Calculated properties

We ran PET-OMat-S (machine-learned potential) on AlS<sub>3</sub>Y<sub>4</sub> [I4/mmm] and found that its formation energy per atom is -1.6 eV/atom.
When CoCr<sub>2</sub> [Fd-3m] is calculated with OFR2, the formation energy per atom is 0.3 eV/atom.
When Br<sub>2</sub>CoCuI<sub>2</sub> [P1] is calculated with GGA-PBEsol, the formation energy per atom is -0.3 eV/atom.
When ordered GaP<sub>0.125</sub>As<sub>0.5</sub>Sb<sub>0.375</sub> [R3m] is calculated with PET-MAD-S 1.6 (machine-learned potential), the formation energy per atom is -0.3 eV/atom.
We ran MACE-MPA-0 (machine-learned potential) on GaIn<sub>5</sub>N<sub>3</sub>Sb<sub>3</sub> [P3m1] and found that its formation energy per atom is 0.1 eV/atom.
We ran r²SCAN+D3(BJ) on CaCu<sub>2</sub>GeSe<sub>4</sub> [I-42m] (remark: doubtful: it includes the strain energy of another functional's geometry) and found that its formation energy per atom is -0.7 eV/atom.
When ScHSSe [Cmc21] is calculated with MACE-MPA-0+D3(BJ) (machine-learned potential), the formation energy per atom is -1.2 eV/atom.
When O<sub>6</sub>TiW<sub>2</sub> [P-6m2] is calculated with r²SCAN+rVV10, the formation energy per atom is -2.3 eV/atom.
We ran r²SCAN on Pb2BeSnTe4 [P2/m] and found that its formation energy per atom is -0.2 eV/atom.
We ran GGA-PBEsol on NNbOPd [P4/nmm] and found that its formation energy per atom is -0.5 eV/atom.
When CBr4 [Fdd2] is calculated with rev-vdW-DF2, the formation energy per atom is 0.0 eV/atom.
We ran GGA-PBEsol on PdAg6 [R-3m] and found that its formation energy per atom is 0.0 eV/atom.
When Co<sub>2</sub>CrGe [Fm-3m] is calculated with SevenNet-l3i5 (machine-learned potential), the formation energy per atom is -0.2 eV/atom.
We ran PET-MAD-S 1.6 (machine-learned potential) on AgAs<sub>4</sub>AuLi<sub>2</sub> [P1] and found that its formation energy per atom is -0.2 eV/atom.
We ran HSE on LaGa2 [Fd-3m] and found that its formation energy per atom is -0.7 eV/atom. When LaGa2 (P6/mmm) is measured, the formation enthalpy is -208 kJ/mol (give or take 0.025, by direct synthesis calorimetry).
We ran SevenNet-l3i5 (machine-learned potential) on IrPtAg2Al4 [P4mm] and found that its formation energy per atom is -0.5 eV/atom.
When ordered GaSn<sub>0.5</sub>Ge<sub>0.5</sub>SbTe<sub>4</sub> [Pm] is calculated with rev-vdW-DF2, the formation energy per atom is -0.2 eV/atom.
When Ag<sub>2</sub>AuCoIn<sub>2</sub> [P3m1] is calculated with PET-OMat-S (machine-learned potential), the formation energy per atom is 0.1 eV/atom.
When Rh3MnAs4 [Pm] is calculated with r²SCAN, the formation energy per atom is -0.5 eV/atom.
When Si<sub>4</sub>V [Im-3m] is calculated with HSE (remark: doubtful: it includes the strain energy of another functional's geometry), the formation energy per atom is 0.0 eV/atom.
We ran GGA-PBEsol on Fe<sub>5</sub>Pt<sub>2</sub> [C2/m] and found that its formation energy per atom is -0.1 eV/atom.
When Co<sub>4</sub>Ga<sub>3</sub>Pb [P4/mmm] is calculated with r²SCAN (remark: doubtful), the formation energy per atom is 0.1 eV/atom.
When Cd4Sn2STe5 [P3m1] is calculated with DFT-LDA, the formation energy per atom is -0.3 eV/atom.
We ran DFT-LDA on AuIn<sub>4</sub>LiSr<sub>2</sub> [Amm2] (remark: doubtful: it includes the strain energy of another functional's geometry) and found that its formation energy per atom is -0.5 eV/atom.
When PbCa3O4 [Pm-3m] is calculated with SCAN+rVV10, the formation energy per atom is -2.7 eV/atom.
When IrNi6Cu [P4/mmm] is calculated with r²SCAN, the formation energy per atom is 0.0 eV/atom.
We ran RPA@PBEsol on FeH<sub>6</sub>LiNa<sub>2</sub> [P-3m1] (remark: doubtful: it includes the strain energy of another functional's geometry) and found that its formation energy per atom is -0.2 eV/atom.
When MgHg2Zn3S6 [Cm] is calculated with GGA-PBEsol, the formation energy per atom is -0.7 eV/atom.
We ran rSCAN on CuHfSi [Pnma] (remark: doubtful: it includes the strain energy of another functional's geometry) and found that its formation energy per atom is -0.6 eV/atom.
We ran DFT-LDA on Al<sub>7</sub>As<sub>3</sub>Sb<sub>4</sub> [R3m] (remark: doubtful: it includes the strain energy of another functional's geometry) and found that its formation energy per atom is -0.3 eV/atom.
When S<sub>6</sub>Ta<sub>3</sub>Y<sub>2</sub> [R32] is calculated with GGA-PBEsol, the formation energy per atom is -1.4 eV/atom.
We ran rev-vdW-DF2 on PSeSn [Pnna] and found that its formation energy per atom is -0.1 eV/atom.